{"compound": "Al4PAsBiSb", "space_group": "Pm", "method": "optPBE-vdW", "remark": "doubtful: it includes the strain energy of another functional's geometry", "formation energy per atom [eV atom⁻¹]": -0.29}
{"compound": "IrAlO4", "space_group": "I4_1md", "method": "MACE-MPA-0 (machine-learned potential)", "formation energy per atom [eV atom⁻¹]": -1.80}
{"compound": "MgZn2Hg2S3Se2", "space_group": "C2", "method": "PET-OMat-S (machine-learned potential)", "formation energy per atom [eV atom⁻¹]": -0.61}
{"compound": "Nb6Ta3Mo2Ti", "space_group": "Immm", "method": "r2SCAN", "formation energy per atom [eV atom⁻¹]": -0.03}
{"compound": "KAlSTe", "space_group": "I212121", "method": "AM05", "remark": "doubtful: it includes the strain energy of another functional's geometry", "formation energy per atom [eV atom⁻¹]": -0.91}
{"compound": "ZrMoWO8", "space_group": "Cc", "method": "LDA", "remark": "doubtful: it includes the strain energy of another functional's geometry", "formation energy per atom [eV atom⁻¹]": -2.78}
{"compound": "CuInSn2", "space_group": "P4/mmm", "method": "AM05", "formation energy per atom [eV atom⁻¹]": 0.09}
{"compound": "Cu4CoSn2S7", "space_group": "C2", "method": "r2SCAN+rVV10", "remark": "not the ground state; doubtful: it includes the strain energy of another functional's geometry", "formation energy per atom [eV atom⁻¹]": -0.51}
{"compound": "SrAuP", "space_group": "I-4m2", "method": "HSE06", "remark": "doubtful: it includes the strain energy of another functional's geometry", "formation energy per atom [eV atom⁻¹]": -0.88}
{"compound": "ScNbRuRh", "space_group": "F-43m", "method": "r2SCAN", "formation energy per atom [eV atom⁻¹]": -0.60}
{"compound": "Bi3Se4", "space_group": "R-3m", "system": "2D form, 1 ML", "method": "rev-vdW-DF2", "formation energy per atom [eV atom⁻¹]": -0.27}
{"compound": "RuPt", "space_group": "R-3m", "method": "r2SCAN+rVV10", "remark": "doubtful: it includes the strain energy of another functional's geometry", "formation energy per atom [eV atom⁻¹]": 0.10}
{"compound": "zirconium ditelluride (ZrTe2)", "space_group": "R-3m", "method": "r2SCAN+D3(BJ)", "formation energy per atom [eV atom⁻¹]": -1.05, "experimental value": "ZrTe2 (P-3m1): formation enthalpy -294.1 kJ/mol (powder, 298.15 K, fluorine combustion calorimetry)"}
{"compound": "CaSnSeS", "space_group": "I-4m2", "method": "PBEsol", "formation energy per atom [eV atom⁻¹]": -1.28}
{"compound": "In2TeMoO8", "space_group": "Cmmm", "method": "r2SCAN", "formation energy per atom [eV atom⁻¹]": -1.67}
{"compound": "MgCu2SiTeS3", "space_group": "Pmn21", "method": "PBEsol", "formation energy per atom [eV atom⁻¹]": -0.58}
{"compound": "NaCdSbS3", "space_group": "C2/c", "method": "LAK", "remark": "doubtful: it includes the strain energy of another functional's geometry", "formation energy per atom [eV atom⁻¹]": -0.87}
{"compound": "Mo12SnPb3", "space_group": "Fm-3", "method": "r2SCAN", "formation energy per atom [eV atom⁻¹]": 0.33}
{"compound": "orthorhombic lanthanum yttrium oxide", "space_group": "Pnma", "method": "r2SCAN+D3(BJ)-ATM", "formation energy per atom [eV atom⁻¹]": -3.81}
{"compound": "Zn2SiF8", "space_group": "C2/m", "method": "AM05", "remark": "doubtful: it includes the strain energy of another functional's geometry", "formation energy per atom [eV atom⁻¹]": -2.61}
{"compound": "PtCu2Ag3", "space_group": "Cm", "method": "PBEsol", "formation energy per atom [eV atom⁻¹]": 0.03}
{"compound": "K2PbW2O8", "space_group": "R-3m", "method": "HSE06", "formation energy per atom [eV atom⁻¹]": -2.05}
{"compound": "Cs2KAu3C6", "space_group": "C2/m", "method": "GAM", "formation energy per atom [eV atom⁻¹]": 0.16}
{"compound": "In2Al3P4Sb", "space_group": "Cm", "method": "PBEsol", "formation energy per atom [eV atom⁻¹]": -0.34}